DFT results

When Mg2YAg3 in P4/mmm (on the lattice of Mg2YPd3) is calculated with r²SCAN, the average nearest-neighbour interatomic distance is 2.800 angstrom and the ⟨dNN⟩ (Ag site, 14-fold coordination) is 3.037 angstrom.

When ordered MgLaAgSi1.5Ge0.5 in C2 is calculated with r2SCAN+SOC, the formation energy per atom is -0.53 eV/atom.

When Cu4Ni in I4/m is calculated with LDA, the formation energy per atom is 0.01 eV/atom.

We ran r²SCAN on TiZr5C3 in R3 and found that its electron-phonon resistivity at 300 K is 38.8 uOhm cm.

When Al2RhRu2Ti in Cmmm is calculated with HSE (remark: without LO-TO splitting), the maximum zone-center phonon frequency (no LO-TO splitting) is 352 cm^-1.

When Al2Ir in Pmmm is calculated with r²SCAN, the N(E) within ~0.2 eV of EF is 0.299 states/eV per atom, the shear modulus (VRH average) is 90.07 GPa, the isotropic Young's modulus in the Voigt–Reuss–Hill (VRH) scheme is 232.2 GPa, the νH is 0.289, the vL (polycrystal) is 5.615 km s⁻¹ and the transverse wave speed cT in a polycrystalline solid is 3.058 km s⁻¹.

When AgLi3O6Si2 in P21 (on the lattice of Li3AgGe2O6) is calculated with LDA, the calculated E_gap is 2.07 eV.

We ran HSE12s on Cu2Se3Si in Imm2 (on the lattice of Cu2SiS3) and found that its calculated minimum direct energy gap is 0.798 eV.

When CuNiSb in P4/nmm is calculated with PBEsol+DMFT, the largest lasting magnetic moment of any d shell in the paramagnetic regime is 0.071 μ_B, the maximum equal-time d-shell moment is 0.953 μ_B and the ratio of the quasiparticle effective mass to the band mass is 1.224.

When zircon-type HfO4Si is calculated with HSE, the volume is 10.8 Å³ per atom. As measured, it has a volume of 10.73 Å³/atom (diffraction).

When Bi2Ca in Cmcm is calculated with LDA, the N(E) within ~0.2 eV of EF is 0.349 states/eV per atom.

When CaSiSnZn2 in I-4m2 is calculated with GAM, the calculated E_gap is 0.00 eV.

We ran HSE on AgSr2 in I4/mcm and found that its calculated E_gap is 0.00 eV.

When O3Sc2 in C2/m is calculated with r2SCANh, the calculated E_gap is 5.30 eV. When O3Sc2 (cubic, Ia-3) is measured, the band gap is 6.0 eV.

We ran r²SCAN on Hf2MnW3 in R-3m (remark: without LO-TO splitting) and found that its maximum zone-center phonon frequency (no LO-TO splitting) is 296 cm^-1.

When BeZn2S2Te in P3m1 is calculated with GGA-PBEsol, the formation energy per atom is -0.61 eV/atom.

We ran PET-MAD-S 1.6+D3(BJ) (machine-learned potential) on Al4InNP4 in R3m and found that its second-order elastic constant C44 is 39.77 GPa, its νH is 0.316, its empirically predicted hardness HV is 5.754 GPa, its vL (polycrystal) is 6.717 km s⁻¹, its transverse wave speed cT in a polycrystalline solid is 3.484 km s⁻¹ and its θD from elastic constants is 434.5 K.

When KLiSe in P-6m2 is calculated with WC, the second-order elastic constant C13 is 7.49 GPa, the second-order elastic constant C33 is 38.62 GPa, the second-order elastic constant C44 is 11.35 GPa, the νH is 0.232, the vL (polycrystal) is 4.066 km s⁻¹ and the transverse wave speed cT in a polycrystalline solid is 2.403 km s⁻¹.

We ran SevenNet-l3i5 (machine-learned potential) on NbNi6Ga in P-6m2 (remark: without LO-TO splitting) and found that its maximum zone-center phonon frequency (no LO-TO splitting) is 295 cm^-1.

We ran GGA-PBEsol on Al2N6Sc3Y in P2/m and found that its calculated E_gap is 0.24 eV.

We ran HSE06+D3 on CH4 in C2/c (at 4 GPa) and found that its maximum first-shell H–neighbour separation r_max is 1.085 angstrom and its relative volume change is -28.86 %.

We ran r2SCAN+D3(BJ)-ATM on AgCd in P4/mmm and found that its volume is 18.4 Å³ per atom. As measured, AgCd (Pm-3m) has a volume of 18.46 Å³/atom (diffraction).

We ran HSE on Cd4S6SeZn3 in R3m (-0.5% biaxial strain in the (0001) plane) and found that its calculated minimum direct energy gap is 1.701 eV, its total energy per atom referenced to zero strain is 0.401 meV/atom and its mean biaxial stress (tension positive) is -0.551 GPa.

We ran MS-B86bl on Ba2LaS3 in P-3m1 and found that its formation energy per atom is -2.12 eV/atom.